DFT results

Ge3Si in P-4m2, -3% biaxial strain in the (100) plane by DFT (r2SCAN) => lowest zone-centre optic mode frequency (negative when imaginary) 87.35 cm^-1
CuS in P42/mmc, at 20 GPa by DFT-PBE => cell length a 3.173 Å, lattice constant c 6.018 Å, volumetric mass density 5.239 g/cc, mean nearest-neighbor separation 2.187 Å, d_min(Cu–first shell) 2.187 Å, longest Cu bond length in the first coordination shell 2.187 Å [observed: CuS (covellite, P63/mmc) at ambient pressure: density 4.67 g/cm³]
ScInAl4N6 in Cm, #8, (001) biaxial strain, ε = +1.5% by DFT-PBE => strain energy 5.470 meV/atom, mean in-plane stress (negative in compression) 4.907 GPa
Cu2InAlO4 in P-6m2, #187, pressure: 4 GPa by MACE-MPA-0 (machine-learned potential) => average volume per atom 11.9 Å^3/atom
CrFePtPd in Pmm2, #25, under +2.25% shear between [001] and [010] by vdW-DF-cx => near-Fermi-level density of states (DOS, window half-width ≈ 0.4 eV) 0.940 states/eV per atom, largest local spin magnetic moment μ_spin 2.874 μ_B
ZrVN2 in P-3m1, #164 by SevenNet-l3i5 (machine-learned potential) (remark: without LO-TO splitting) => highest Γ-point phonon frequency 544 cm^-1
PdPtGeSi in Pm, at 10 GPa by DFT-PBE => density of states at the Fermi energy 0.243 states/eV per atom
Nb3Rh in Pm-3n, +1.6% biaxial strain in the (001) plane by DFT-PBEsol => near-Fermi-level density of states (DOS, window half-width ≈ 0.2 eV) 0.781 states/eV per atom, strain energy 10.80 meV/atom, mean in-plane stress (negative in compression) 6.942 GPa
zinc-blende SiGe in F-43m by B3LYP => calculated electronic band gap 1.84 eV [observed: Si0.5Ge0.5 (alloy, amorphous): optical gap 1.43 eV (film, hydrogenated a-Si,Ge:H, about 50 at.% Ge, magnetron sputtered, Tauc plot)]
PtCoSi2 in Pmc21, #26, ε_[100] = +1.2%, uniaxial by PET-OMat-S (machine-learned potential) => strain energy 0.540 meV/atom, tension-positive uniaxial stress 1.099 GPa
Ni6GeSi in P4/mmm, #123, (001) biaxial strain, ε = -3.6% by DFT-PBEsol => mean in-plane stress (negative in compression) -14.79 GPa
LuAuGe in P63mc, #186, +1.5% [11-20] uniaxial strain, lateral dimensions fixed by DFT-PBE (remark: doubtful) => near-Fermi-level density of states (DOS, window half-width ≈ 0.2 eV) 0.153 states/eV per atom
Al3P2As in Pmm2, +1.2% shear strain between [001] and [100] by DFT-PBE => mean nearest-neighbor separation 2.398 Å, d_min(P–first shell) 2.380 Å, longest P bond length in the first coordination shell 2.406 Å
Cu2AuAl in Fm-3m, #225, pressure: 2.5 GPa by DFT (r2SCAN) => lowest zone-centre optic mode frequency (negative when imaginary) 159.5 cm^-1
B2 MnPd, (001) biaxial strain, ε_∥ = +1.5%, ε_⊥ = 0 by SCAN (remark: doubtful: the cells may differ in a second way, such as a distortion that only some of them made, so their differences needn't come from the stated change) => largest local spin magnetic moment μ_spin 4.154 μ_B [observed: unstrained MnPd (P4/mmm): ordered moment 4.4 μB (for Mn, neutron diffraction)]
Au4SSe in Amm2, #38 by HSE03 => calculated smallest valence-to-conduction band gap at the same k-point 0.902 eV
La3AlO6 in P3m1, #156 by DFT-PBE => formation energy from the elements -3.03 eV/atom
InB2N3 in C2/m, #12 by r2SCAN+rVV10 (remark: doubtful: the cells may differ in a second way, such as a distortion that only some of them made, so their differences needn't come from the stated change) => electron effective mass 0.36 m0
ZrSiC2 in R3m, #160 by DFT-PBEsol => electron effective mass 0.49 m0
TiHfO4 in Cmmm, +1.6% biaxial strain in the (001) plane by GLLB-SC => harmonic mean of the directional hole effective masses 2.422 m0
1T-tin(IV) selenide, ε_[0001] = -1.5%, uniaxial by MACE-MPA-0+D3(BJ) (machine-learned potential) => average volume per atom 25.4 Å^3/atom [observed: unstrained SnSe2 (P-3m1): volume 25.73 Å³/atom (diffraction)]
Y2OTe2 in P-6m2, #187, ε_[0001] = -1%, uniaxial by AM05 => average volume per atom 26.7 Å^3/atom
In2SbP in P-4m2, #115 by SevenNet-l3i5 (machine-learned potential) => elastic tensor component C44 24.12 GPa, Poisson's ratio (Voigt–Reuss–Hill average) 0.302, empirically predicted hardness H_V 3.056 GPa, longitudinal wave speed c_L in a polycrystal 3.754 km/s, transverse elastic wave velocity in the polycrystal 2.000 km/s, Debye temperature Θ_D from the average sound velocity 210.9 K
Sb4SeTe5 in P1, +1% biaxial strain in the (010) plane by hybrid DFT (HSE06) => calculated electronic band gap 0.40 eV
ditantalum silicide in I4/mcm, #140, (100) biaxial strain, ε_∥ = +2%, ε_⊥ = 0 by MACE-MPA-0 (machine-learned potential) => strain energy 20.77 meV/atom, mean in-plane stress (negative in compression) 9.909 GPa
GaB3N2P2 in Pmm2, #25, pressure: 8 GPa by rVV10 => longest P bond length in the first coordination shell 2.040 Å, volume change -14.36 %
hafnium zirconate in P21/m, #11 by DFT (r2SCAN) (remark: doubtful) => harmonic mean of the directional hole effective masses 1.628 m0
AuScSe2 in P3m1, +2.4% biaxial strain in the (11-20) plane by DFT-PBEsol => strain energy 2.945 meV/atom, mean in-plane stress (negative in compression) 0.878 GPa
SnSiS2Se2, sheet by DFT (r2SCAN) (remark: doubtful) => conduction band minimum below the vacuum level 5.73 eV
L12 Fe3Ni in Pm-3m by DFT-PBEsol => average volume per atom 10.5 Å^3/atom
ZnPbPSb in Pmm2, #25 by r2SCAN+D3(BJ) => near-Fermi-level density of states (DOS, window half-width ≈ 0.2 eV) 0.128 states/eV per atom
In3GaP2As2 in P-4m2, #115 by DFT (r2SCAN) => formation energy from the elements -0.39 eV/atom